Computed values

According to DFT-r2SCAN, zinc-blende BeSe in F-43m has a formation energy of -0.94 eV per atom.
According to DFT-HSE06, Ba₂AuTaO₆ in I4/mmm, tetragonal has a calculated smallest direct gap of 2.61 eV.
Experimentally, Sr (Fm-3m) has a volume of 56.32 Å³/atom (diffraction). According to DFT-r2SCAN, hcp Sr in P6₃/mmc, hexagonal has a mean atomic volume of 57.1 A^3/atom.
At the DFT-r2SCAN level, ordered BaCd₁.₅Zn₀.₅ in P2₁/m, monoclinic shows a mean atomic volume of 30.3 A^3/atom.
According to r2SCAN+U, Li₄Ni₅O₁₀ in C2/m, monoclinic has a formation energy of -1.37 eV per atom.
At the DFT-r2SCAN level, Ca₃Pb in Pm3̄m, cubic shows a calculated band gap of 0.00 eV.
At the an optimally tuned hybrid (PBE-based, with a spin-orbit correction) level, LaLuSeS₂ in Cmc2₁, orthorhombic shows a calculated Eg,dir − Eg,fund (OT hybrid functional) of 0.55 eV.
According to DFT-PBE, Cr₅B₃ in I4/mcm, tetragonal has a mass per unit volume of 6.61 g/cm³, a signed distance to the hull of all other phases (positive above) of -8 meV/atom, a cohesive energy per atom of 5.34 eV per atom and a density of states at the Fermi level of 0.78 per eV per atom.
According to DFT-PBEsol, HfNi₂CdSb₂ in R3m, rhombohedral has a mass per unit volume of 9.59 g/cm³ and a density of states at the Fermi level of 0.21 per eV per atom.
According to r2SCAN+U, CuTiCl₆ in P2₁, monoclinic has a max. atomic moment of 0.53 μ_B, a saturation magnetisation μ_0M_s of 0.00 T and an energy advantage of parallel spin alignment over the best alternative arrangement of -9 meV per magnetic atom.
At the DFT-r2SCAN level, Pr₂CoAlO₆ in C2/m, monoclinic shows a formation energy of -3.03 eV per atom.
As measured, P (red) has a formation enthalpy of -18.4 kJ/mol (298 K). At the optB86b-vdW level, P in R-3m shows a formation energy of 0.10 eV per atom.